Pb$_3$SnS$_3$Te (Amm2, #38)
functional: DFT-HSE06
calculated smallest direct gap: 0.355 eV

Li$_2$TeI$_6$ (R$\bar{3}$, #148)
functional: HSE12s
calculated smallest direct gap: 2.662 eV
hole effective mass m$_h$* harmonically averaged over directions: 1.472 m₀

BaAu2P4 (Fddd)
functional: DFT-HSE06
calculated smallest direct gap: 1.173 eV

MgAg$_2$SiTeSe$_3$ (Cm, #8)
functional: PBEsol0
calculated smallest direct gap: 2.138 eV

Zn$_6$Te$_5$Se (I222, #23)
functional: DFT-HSE06
calculated smallest direct gap: 1.327 eV

Ga5NPAs3 (Cm), at 6 GPa
functional: GAM
calculated smallest direct gap: 0.351 eV

C$_{18}$H$_{12}$N$_2$O$_2$ (C2, #5), at a pressure of 4 GPa
functional: non-SCC DFTB+LJ (tight binding)
calculated smallest direct gap: 3.377 eV

o-HfO$_2$ (Pca2$_1$, #29), +2.25% shear, axes [010] and [001]
functional: DFT-HSE06
calculated smallest direct gap: 6.347 eV
strain energy per atom: 1.750 meV per atom
shear stress σ$_s$: 2.251 GPa
experimental value: unstrained HfO2 (monoclinic, P21/c): smallest direct gap = 5.61 eV (powder, 300 K, diffuse reflectance)

BaO$_6$Br$_2$ (C2/c, #15)
functional: TPSS
calculated smallest direct gap: 4.598 eV

TlRbLi$_2$TeSe (Pm, #6), (001) in-plane biaxial strain of -1.5%
functional: DFT-HSE06
calculated smallest direct gap: 2.166 eV

Sr$_4$CaSnS$_6$ (C2/m, #12)
functional: DFT-HSE06
calculated smallest direct gap: 3.151 eV
median energy of optical transitions: 6.163 eV

Cs$_2$AuRhF$_6$ (Fm$\bar{3}$m, #225)
functional: DFT-r2SCAN
calculated smallest direct gap: 1.192 eV

Rb$_2$SrSn$_2$S$_4$ (C2/m, #12)
functional: GW (G0W0@HSE06)
calculated smallest direct gap: 2.039 eV

Pb$_2$Hf$_2$ZrO$_8$ (C2/m, #12)
functional: DFT-HSE06
calculated smallest direct gap: 4.778 eV

α-MgH$_2$ (P4$_2$/mnm, #136)
functional: PBE0
calculated smallest direct gap: 6.563 eV

MgAl$_2$O$_4$ spinel (Fd$\bar{3}$m, #227), +0.75% [111] uniaxial strain
functional: WC
calculated smallest direct gap: 5.248 eV

Sc8Te3Se9 (C2), +1.5% biaxial strain in the (010) plane
functional: DFT-HSE06
calculated smallest direct gap: 1.277 eV
strain energy per atom: 3.263 meV per atom
average in-plane stress (σ$_{xx}$ + σ$_{yy}$)/2 (tensile > 0): 1.389 GPa

Pb$_5$SSe$_4$ (I4/m, #87)
functional: DFT-HSE06
calculated smallest direct gap: 0.693 eV

BaNiF$_6$ (R$\bar{3}$m, #166), (0001) in-plane biaxial strain of +1.5%
functional: DD-r²SCANH
calculated smallest direct gap: 5.965 eV

PNO$_2$F$_6$ (C2/m, #12), at a pressure of 1 GPa
functional: DD-PBE0
calculated smallest direct gap: 9.843 eV

MgO (P3m1, #156)
functional: DFT-HSE06
calculated smallest direct gap: 5.259 eV
median energy of optical transitions: 11.34 eV
experimental value: MgO (Fm-3m): band gap = 7.7 eV (approximate)

LiTaO$_3$ (Pnma, #62), at a pressure of 12 GPa
functional: DFT-r2SCAN
calculated smallest direct gap: 3.625 eV
experimental value: LiTaO3 (R3c) at ambient pressure: smallest direct gap = 4.9 eV (298 K)

CaCdOS (P6$_3$mc, #186), keeping the CaZnOS lattice
functional: DFT-PBEsol
calculated smallest direct gap: 2.016 eV

PbHg$_4$SeTe$_4$ (Imm2, #44)
functional: HISS+SOC
calculated smallest direct gap: 1.142 eV